Calculated properties

1. monoclinic Cs2Au2Zn2TeSe3 (Cm): DFT (LDA) (remark: doubtful: it includes the strain energy of another functional's geometry) formation energy per atom -0.64 eV/atom
2. hexagonal YNiBi intermetallic (P63/mmc): DFT (PBEsol) single-crystal elastic constant C44 43.13 GPa, Poisson's ratio from the Hill-averaged bulk and shear moduli 0.349, longitudinal sound velocity vl (polycrystalline) 3.705 km s⁻¹, transverse elastic wave velocity in the polycrystal 1.786 km s⁻¹, Debye temperature from elastic wave velocities 214.9 K
3. full-Heusler TiRu2Ge: MS2 theoretical Eg (direct) 0.588 eV
4. orthorhombic Rb2Na2MgZn3As4 (Fmm2): hybrid DFT (HSE06) ρ 3.991 g/cm^3, average nearest-neighbor distance 2.810 angstrom, a 8.551 angstrom, b 8.622 angstrom, length of lattice vector c 16.64 angstrom, mean nearest-neighbour (NN) distance of magnesium for a coordination number of 4 2.658 angstrom
5. rhombohedral TaNbMoP3 (tantalum niobium molybdenum phosphide) (R3): hybrid DFT (HSE06) formation energy per atom -0.99 eV/atom
6. rhombohedral MgY2SiO6 (R-3): HSE06+BSE binding energy of the lowest Q = 0 exciton 0.645 eV, E_opt (first bright exciton) 6.394 eV, n_BSE(589 nm) 1.987
7. tetragonal TiHf2Ga intermetallic (P4/mmm): DFT (PBEsol) softest optical mode frequency at q = 0 (negative if unstable) 127.5 1/cm, phonon resistivity ρph perpendicular to c at room temperature 33.62 micro-ohm cm, c-axis electron-phonon resistivity at room temperature 34.09 micro-ohm cm, electron-phonon coupling strength λ 0.419, electronic mean free path ℓ at room temperature 4.009 nm
8. tetragonal Cs2TlVSe4 (cesium thallium vanadium selenide) (I-42m), at a pressure of 1 GPa: hybrid DFT (HSE06) theoretical Eg 2.40 eV
9. MgY2Li (P4mm): DFT (r2SCAN) (remark: doubtful) phonon resistivity ρph perpendicular to c at room temperature 145.9 micro-ohm cm, c-axis electron-phonon resistivity at room temperature 242.5 micro-ohm cm, electron-phonon coupling strength λ 1.373, electronic mean free path ℓ at room temperature 1.253 nm
10. trigonal CdHgS2 (cadmium mercury sulfide) (P3m1), superlattice with 3/3 periodicity: Stillinger-Weber (force field) volume per atom 25.0 Å3/atom
11. monoclinic Sn4SiGe3 (Cm), +0.5% uniaxial deformation along [001]: r2SCAN+rVV10 volume per atom 28.1 Å3/atom
12. tetragonal SrCuSeF (P4/nmm), lattice parameters set to SrCuSF values: DFT (PBEsol) softest optical mode frequency at q = 0 (negative if unstable) 70.38 1/cm
13. Heusler GdPd2In, (001) biaxial strain, ε = +2%: BEEF-vdW volume per atom 20.9 Å3/atom [lab value: unstrained GdPd2In (Fm-3m): volume = 19.27 Å³/atom (diffraction)]
14. rhombohedral Cd2HgZn2S5 (cadmium mercury zinc sulfide) (R3m): r2SCAN+D3(BJ)+SOC me* 0.15 mₑ
15. monoclinic Ag2Al2TeS3 (C2): DFT (LDA) theoretical Eg (direct) 1.414 eV
16. cubic GeSe: hybrid DFT (HSE06) theoretical Eg (direct) 0.196 eV [lab value: GeSe (Pnma): smallest direct gap = 1.15 eV (single crystal, room-temperature absorption)]
17. tetragonal K2Ba2BiSb (potassium barium bismuth antimonide) (P-4m2), (100) biaxial strain, ε = -2.25%: DFT (PBEsol) softest optical mode frequency at q = 0 (negative if unstable) 28.42 1/cm
18. 4H-ZnS (P63mc), at 5 GPa: optPBE-vdW volume per atom 19.2 Å3/atom [lab value: ZnS (4-layer polytype, P63mc) at ambient pressure: volume = 19.81 Å³/atom (diffraction)]
19. Ni2Si (Fm-3m): DFT (PBEsol) density of states within about 0.2 eV of the Fermi energy 0.681 states/eV per atom, avg. Fermi velocity vF 4.333 10⁵ m/s, polarization-averaged intraband plasma energy 6.402 eV, directionally averaged resistivity–mean free path product 6.685 10⁻¹⁶ Ω m² [lab value: Ni2Si (Pnma): plasma energy = 2.4 eV (optical)]
20. rhombohedral ZnCrF6 (zinc chromium fluoride) (R-3), -1.2% uniaxial deformation along [0001]: PBEsol+U net magnetic moment μ 0.25 Bohr magnetons per atom
21. tetragonal YCo2SiAs (I4mm): SevenNet-l3i5 (machine-learned potential) single-crystal elastic constant C44 57.39 GPa, Poisson's ratio from the Hill-averaged bulk and shear moduli 0.317, longitudinal sound velocity vl (polycrystalline) 5.562 km s⁻¹, transverse elastic wave velocity in the polycrystal 2.879 km s⁻¹, Debye temperature from elastic wave velocities 386.8 K
22. Rb2AuAgSe2 (C2/m): optB88-vdW theoretical Eg 1.45 eV
23. WC-type MoC, (0001) biaxial strain, ε = +1%: hybrid DFT (HSE06) softest optical mode frequency at q = 0 (negative if unstable) 527.1 1/cm
24. tetragonal CuZnHgBTe4 (I-4): r2SCAN0 theoretical Eg (direct) 1.921 eV